Computed values

delafossite-type CuTaN2 (-2.4% biaxial strain in the (0001) plane) was studied in MACE-MPA-0 (machine-learned potential), where its energy relative to the unstrained cell equals 20.38 meV/atom and its mean in-plane stress, positive in tension equals -10.81 GPa.
Within DFT (LDA), simple cubic Sb (at 4.5 GPa) is found to have a volume of 26.6 Å³/atom. When Sb (Pm-3m) at ambient pressure is measured, the volume is 31.55 Å³/atom (diffraction).
Ba4Y2ScSbSe10 [Cm] was studied in DFT (r2SCAN), where its volume equals 30.3 Å³/atom.
Within GW (G₀W₀@PBE), ZnSe (+2% uniaxial strain along [111], other dimensions held) is found to have a calculated smallest direct gap of 2.215 eV. Experimentally, unstrained ZnSe (zincblende, F-43m) has a band gap of 2.7 eV (298 K).
ordered Al0.25Ga0.75P [P-43m] (-1.5% biaxial strain in the (001) plane) was studied in HSE06@PBE, where its calculated band gap equals 2.10 eV.
Ca2YInSe5 [Cmc2_1] was studied in DFT-PBEsol, where its formation energy equals -1.53 eV/atom.
ordered CdS0.5Se0.5 [R3m] (+0.5% biaxial strain in the (0001) plane) was studied in vdW-DF, where its hole mass (harmonic mean over directions) equals 0.245 m_e, its energy relative to the unstrained cell equals 0.363 meV/atom and its mean in-plane stress, positive in tension equals 0.372 GPa.
Within HSE06@PBE, ordered Ga0.5Al0.5Sb [P3m1] is found to have a calculated band gap of 1.03 eV.